Simulation summary

Cd4ZnS3Se2 in Imm2; Stillinger-Weber (force field); volume: 24.8 Å³ per atom
CoNiAg in I4mm; DFT (PBEsol); volume: 12.6 Å³ per atom
Mg3PCl3 in Pm; HSE06 hybrid DFT; volume: 27.8 Å³ per atom
D019 Ti3Ga in P63/mmc; DFT (PBEsol); volume: 15.7 Å³ per atom; vs measured: volume = 16.54 Å³/atom (diffraction)
rhombohedral In$_2$CaB$_2$O$_7$ in R32, at p = 2 GPa; MACE-MPA-0 (machine-learned potential); volume: 16.1 Å³ per atom
hexagonal Pt$_6$WTa in P$\bar{6}$m2; SCAN; volume: 14.9 Å³ per atom
monoclinic ordered TiTa$_{0.5}$Nb$_{0.5}$Cu$_4$ in C2/m; HSE06 hybrid DFT; volume: 13.4 Å³ per atom
trigonal ordered GaSb$_{0.75}$As$_{0.25}$ in P3m1; optB86b-vdW; volume: 27.8 Å³ per atom